compound & symmetry & system & measured & theory & result \\
\hline
Sr₃Mn₃BiP₃ & #69 & - & - & DFT (r2SCAN) & mean atomic volume 24.7 Å^3/atom \\
perite (PbBiO₂Cl) & - & - & density = 8.16 g/cm³ (perite) & r2SCAN+rVV10 & crystallographic density D_x 8.34 g/cc; ΔE vs. competing phases -73 meV/atom; atomisation energy per atom 4.03 eV per atom \\
MnOs & Pm-3m & no spin & - & DFT (r2SCAN) & crystallographic density D_x 16.34 g/cc; atomisation energy per atom 5.08 eV per atom; density of states at the Fermi level 1.85 per eV per atom \\
ZrMnAs₂ & #122 & - & - & DFT (r2SCAN) & crystallographic density D_x 4.68 g/cc; ΔE vs. competing phases 365 meV/atom; atomisation energy per atom 4.19 eV per atom \\
MgFe₂CrO₆ & #46 & - & - & DFT (r2SCAN) & computed minimum direct energy gap 0.12 eV \\
Cs₂NaMoBr₆ & #225 & - & - & r2SCAN+rVV10 & crystallographic density D_x 4.42 g/cc; ΔE vs. competing phases 8 meV/atom; atomisation energy per atom 3.30 eV per atom \\
Ni4BeAs & P21/m & - & - & DFT-PBE & formation energy per atom -0.25 eV per atom \\
Gd3CdC & Pm-3m & - & - & DFT (r2SCAN) & mean atomic volume 24.7 Å^3/atom \\
Bi₂MnGaO₆ & #1 & - & - & r2SCAN+U+rVV10 & mean atomic volume 12.2 Å^3/atom \\
Li₂Mn₂O₃ & #119 & start: HSE06 & - & DFT (HSE06) & E_g (HSE06 starting point for G₀W₀) 3.03 eV \\
VMnCoGa & #216 & - & - & DFT-PBE & mean atomic volume 11.9 Å^3/atom \\
ordered Ba₀.₅Sr₀.₅Zr₀.₅Ti₀.₅O₃ & #129 & - & - & hybrid DFT (HSE06) & computed bandgap 3.95 eV \\
TaNb₂Sn & #40 & - & - & DFT-PBE & crystallographic density D_x 10.71 g/cc; ΔE vs. competing phases -1 meV/atom; atomisation energy per atom 6.45 eV per atom; density of states at the Fermi level 1.46 per eV per atom \\
I & Ccce & - & I (I2 molecular solid, Cmce): density = 4.93 g/cm³ (298 K) & r2SCAN+D3 & crystallographic density D_x 5.11 g/cc; ΔE vs. competing phases 38 meV/atom; density of states at the Fermi level 0.11 per eV per atom \\
YRu₂P₂ & #139 & - & - & DFT (r2SCAN) & formation energy per atom -1.13 eV per atom \\
ordered SrHf₀.₅Ti₀.₅O₃ & #87 & - & - & r2SCANh & formation energy per atom -3.56 eV per atom \\
IrOF₂ & #15 & - & - & DFT (r2SCAN) & transport spin polarization for the optimal current direction 0.0 %; maximum altermagnetic spin splitting 0.00 eV; avg. altermagnetic splitting ΔE_avg 0.000 eV \\
NiSnO3 & R-3 & - & - & derived from a Pourbaix diagram (r2SCAN+U, with tabulated energies of ions and oxides) & max. ΔG_pbx per Ni atom (pH 0, 1.23 to 1.8 V) 1.35 eV \\
Sr2Co2O5 & Pmmm & - & - & r2SCAN+U & computed minimum direct energy gap 1.45 eV \\
GeIrS & #4 & - & - & DFT (r2SCAN) & mean atomic volume 16.6 Å^3/atom \\
mikasaite (iron(III) sulphate) & - & - & - & r2SCAN+U & elastic shear modulus 36 GPa; Young's modulus of elasticity 87 GPa \\
NbTcCl₆ & #5 & - & - & r2SCAN+rVV10 & crystallographic density D_x 3.80 g/cc; ΔE vs. competing phases 16 meV/atom; atomisation energy per atom 3.99 eV per atom \\
PtSnBr6 & R3 & - & - & hybrid DFT (HSE06) & computed bandgap 1.50 eV \\
TlBe₂I₅ & #157 & - & - & DFT-PBE & net magnetic moment μ 0.00 μ_B/atom \\